Within r2SCAN+rVV10, tetragonal CdIn2GeSb4 [I-42m] is found to have a theoretical density of 5.69 g/cc, an energy above the convex hull of competing phases of 34 meV/atom and a cohesive energy (E_coh) of 2.82 eV atom⁻¹. A (201)-oriented surface of orthorhombic BaCu2Se2 was studied in r2SCAN, where its surface energy γ equals 0.5 J/m2. orthorhombic TmRuZn [Imma] was studied in r2SCAN (remark: 4f moments left out), where its largest atomic magnetic moment equals 0.56 μ_B, its saturation magnetisation μ_0M_s equals 0.11 T, its magnitude of the spin polarisation P at the Fermi energy equals 9 % and its energy by which FM order is favored over the best competing order equals 8 meV per magnetic atom. Within r2SCAN, LiTl3Mo2O8 [P63mc] is found to have a modulus of elasticity in shear of 9 GPa and a modulus of elasticity in tension of 26 GPa. orthorhombic MgCd2S3 [Cmc21] was studied in HSE06, where its ΔEf equals -1.0 eV atom⁻¹. chalcopyrite ZnSnSb2 was studied in r2SCAN, where its magnetic moment per atom equals 0.0 μ_B/atom. Within r2SCAN+U, BaY2CoO5 [Imm2] is found to have a volume of 14 Å³/atom. Experimentally, BaY2CoO5 (Pnma) has a volume of 13.78 Å³/atom (diffraction). triclinic Ga2Si4O11 [P1] was studied in r2SCAN+rVV10, where its modulus of elasticity in shear equals 33 GPa and its modulus of elasticity in tension equals 81 GPa. Within HSE06, monoclinic Ag2CdSiSe3S [Pc] is found to have a computed band gap of 1.9 eV. hexagonal V5Ge3B [P63/mcm] was studied in r2SCAN, where its modulus of elasticity in shear equals 127 GPa and its modulus of elasticity in tension equals 289 GPa. orthorhombic Cs2Sn2O3 [Pnma] was studied in phonons at Γ and the response to a field (r2SCAN+rVV10), where its static relative permittivity supplied to AMSET equals 7.6 and its effective polar-mode energy Epo equals 26 meV. cubic MgCd3S4 [P-43m] was studied in a thermal average over PBEsol's bands (fitted to HSE06's, with spin-orbit coupling), where its hole transport effective mass m*σ from HSE06 bands equals 1.192 m_e. iridarsenite (IrAs2) [P21/c] was studied in r2SCAN, where its theoretical density equals 10.73 g/cc, its energy above the convex hull of competing phases equals -115 meV/atom and its cohesive energy (E_coh) equals 4.84 eV atom⁻¹. Measurements on IrAs2 (P21/c) find a density of 10.83 g/cm³ (arsenopyrite, 298 K). Sm5Pt2Te2 [Cmce] was studied in Boltzmann equation in r2SCAN, where its relative coherence contribution to the lattice thermal conductivity at room temperature (BTE, r2SCAN) equals 24.10 % and its mean relative spectral width of the phonon modes at room temperature from Boltzmann transport theory at the r²SCAN level equals 3.14 %. hollandite TiO2 was studied in Boltzmann equation in r2SCAN+U, where its relative contribution of phonon coherences to the lattice thermal conductivity at room temperature (BTE, r2SCAN+U) equals 10.03 %, its ratio of maximum to minimum directional lattice thermal conductivity at room temperature from the Boltzmann transport equation with r2SCAN+U equals 2.01, its lowest directional κL at room temperature (r2SCAN+U, phonon BTE) equals 4.53 W/m·K, its mean relative phonon linewidth at room temperature (BTE, r2SCAN+U) equals 4.58 % and its average lattice thermal conductivity at room temperature (r2SCAN+U) equals 6.06 W/m·K. In experiments on TiO2 (phase not stated), the thermal conductivity is 0.09 W/(cm K), or 9 W/(m K) (273 K). sulvanite Cu3NbTe4 [P-43m] was studied in HSE06, where its computed smallest direct gap equals 2.01 eV.